Calculated properties

Crystal & Symmetry & System & Method & Remark & Result & measured \\
\hline
Ge2PbV & P3m1, no. 156 & - & r2SCAN & - & magnetic moment 0.6 μB/atom & - \\
PtS2 & P-3m1, no. 164 & biaxially strained by -0.8% in the (0001) plane & PBE+D3(BJ) & - & softest optical mode frequency at q = 0 (negative if unstable) 296.7 cm^-1 & - \\
HfN4Zr3 & P-3m1, no. 164 & P-3m1 ordered phase, 25% dissimilar pairs & PBEsol & - & N(E) within ~0.4 eV of E_F 0.259 states/eV per atom & - \\
rhombohedral BiFeO3 & - & biaxially strained by -0.75% in the (0001) plane & PBEsol & - & ε_zz (z normal to the (0001) plane) 0.689 % & - \\
AlO4SiTl & P6_3, no. 173 & - & SevenNet-l3i5 (machine-learned potential) & - & second-order elastic constant C11 100.5 GPa; second-order elastic constant C12 34.03 GPa; second-order elastic constant C13 40.75 GPa; second-order elastic constant C33 180.4 GPa; second-order elastic constant C44 -7.99 GPa & - \\
Li6CdCl8 & Fm-3m & - & LDA & doubtful & direction-averaged hole mass m_h (harmonic mean) 1.229 m0 & - \\
Ba3S4Te3Zr2 & I4mm, no. 107 & - & PET-OMAD-S (machine-learned potential) & - & second-order elastic constant C44 15.89 GPa; Poisson's ratio (Hill) 0.308; longitudinal wave velocity of the polycrystalline aggregate 3.478 km/s; transverse acoustic velocity v_T in polycrystalline form 1.830 km/s; θ_D from the mean sound velocity 194.4 K & - \\
α-Cl2Mg & - & - & r2SCAN+D3(BJ)-ATM & - & low-frequency dielectric constant 5 & - \\
GaN6Sc5 & P-6m2, no. 187 & [0001] axis strained uniaxially by -1.5% & PET-OMat-S (machine-learned potential) & - & atomic volume 13 Å³/atom & - \\
In4Ga2Se5S & - & sheet, -1.5% biaxial strain in its plane & PBEsol & doubtful & ionization potential 6.1 eV & - \\
NbFe6Si6 & P6/mmm & - & vdW-DF-cx & - & magnetic moment 0.5 μB/atom & - \\
Heusler TiCo2Mn & Fm-3m & +2.4% shear strain between [110] and [001] & PBE & - & N(E) within ~0.2 eV of E_F 0.487 states/eV per atom; average electron speed at the Fermi level 2.960 10⁵ m/s; spin polarization ratio near the Fermi energy 59.90 %; maximum spin magnetic moment on a single atom 3.115 μB; energy difference ΔE with respect to the unstrained lattice 2.361 meV atom⁻¹; σ_shear 2.495 GPa & - \\
MoRuSi & P-62m, no. 189 & - & PBE & doubtful: the average over energy may be far from the value at the Fermi level itself, and can even change the other way & N(E) within ~0.2 eV of E_F 1.024 states/eV per atom & - \\
CGe3Si4 & Pm, no. 6 & - & r2SCAN & - & N(E) within ~0.2 eV of E_F 0.107 states/eV per atom & - \\
collapsed tetragonal As2CaFe2 & - & biaxially strained by -2.4% in the (110) plane & PBEsol & - & lattice parameter a 3.917 Å; cell parameter along the c axis 9.949 Å; density 6.568 g cm⁻³; average distance from each atom to its closest neighbor 2.421 Å; shortest center-to-vertex distance in the As coordination polyhedron 2.269 Å; maximum first-shell As–neighbour separation r_max 2.269 Å & unstrained As2CaFe2 (tetragonal ThCr2Si2-type, I4/mmm): a = 3.886, c = 11.714 Å (powder X-ray diffraction) \\
GaPt2Sb & Pmn2_1, no. 31 & - & PBEsol & - & lattice parameter a 3.824 Å; length of lattice vector b 6.007 Å; cell parameter along the c axis 6.158 Å; density 13.66 g cm⁻³; average distance from each atom to its closest neighbor 2.582 Å; shortest center-to-vertex distance in the Sb coordination polyhedron 2.660 Å & - \\
InGa4N5 & R3m & - & PBEsol & doubtful: it includes the strain energy of another functional's geometry & enthalpy of formation -0.4 eV atom⁻¹ & - \\
HgMg2S2Se & Cm, no. 8 & at the lattice parameters of Cd2HgS2Se & HSE06@PBE & - & calculated direct band gap 2.442 eV & - \\
AlCu & P4/mmm, no. 123 & ε_biax = +2% in the (110) plane, all other strains zero & PBEsol & without LO-TO splitting & highest-frequency Γ mode without LO–TO splitting 259 cm^-1 & - \\
Ge2Ni3PtSi2 & Pm, no. 6 & [010] axis strained uniaxially by -1% & PBEsol & - & lattice parameter a 5.341 Å; length of lattice vector b 3.408 Å; cell parameter along the c axis 11.64 Å; density 8.977 g cm⁻³; average distance from each atom to its closest neighbor 2.328 Å; shortest center-to-vertex distance in the Ge coordination polyhedron 2.305 Å & - \\
HfNbO6Sr2 & P4/mmm, no. 123 & - & PBEsol & - & second-order elastic constant C33 373.9 GPa; second-order elastic constant C44 64.62 GPa & - \\
γ-HTi & P4_2/mmc, no. 131 & biaxially strained by +1.5% in the (001) plane & PET-OMAD-S (machine-learned potential) & - & softest optical mode frequency at q = 0 (negative if unstable) 182.1 cm^-1 & - \\
PrMn10Si2 & P4/nmm & - & PBE & - & atomic volume 13 Å³/atom & - \\
Cl2Mn & C2/m, no. 12 & biaxially strained by -3.6% in the (001) plane & HSE06 & - & calculated bandgap energy 4.7 eV & - \\